Computed values

Compound  Space group  Case  Theory  Remark  Result  experiment
TmSeO3Cl  Pnma  (010) surface, 6.9 Å film  hybrid DFT (HSE06)  -  largest atomic spin magnetic moment 1.968 Bohr magnetons  -
YTi2Co2  I4/mmm  (100) surface, 12.3 Å film  DFT (r2SCAN)  -  specific surface energy 1.95 J/m^2  -
L10 CoPt  P4/mmm  -  rMS-RPBEl  -  magnetic moment 1.16 Bohr magnetons per atom  net moment 1.2 μB/atom
LaYSc2Cu4O8  C2/m  -  BEEF-vdW  doubtful  CBM effective mass 1.15 m_e  -